DFT results

compound; space group; case; theory; V/N [Å³/atom]; lab value
ordered In0.5Ga0.5N; #160; at p = 16 GPa; PBEsol+D3(BJ); 12.1; -
Hg2Mg2Se3Te; P-4m2; -; PBEsol; 28.8; -
Au2AsPS8; #5; -; LDA; 21.6; -
ZnSnAs2 (zinc tin arsenide); #160; -; PBEsol+D3(BJ); 24.1; ZnSnAs2 (I-42d): volume 25.04 Å³/atom (diffraction)
WNbCSn; #187; -; MS-B86bl; 15.2; -
ordered Sr0.25Ca0.75S; #123; under uniaxial strain of +1.5% in the [110] direction; PBEsol; 23.7; -
SrCaMgPAs; #36; at p = 0.5 GPa; HSE06; 25.7; -
Ca2Pd3Al; #166; -; MACE-MPA-0 (machine-learned potential); 19.3; -
Ca3InN; #221; -; r²SCAN+D3(BJ); 23.6; -
H3SBr; #160; under uniaxial strain of -3% in the [1-100] direction; PET-OMat-S+D3(BJ) (machine-learned potential); 15.5; -
LaNiZn4; #187; -; PBEsol; 16.5; -
Mg3BN3 (magnesium boron nitride); #123; -1.6% equibiaxial strain in (001); MS0; 10.3; unstrained Mg3BN3 (P63/mmc): volume 12.46 Å³/atom (diffraction)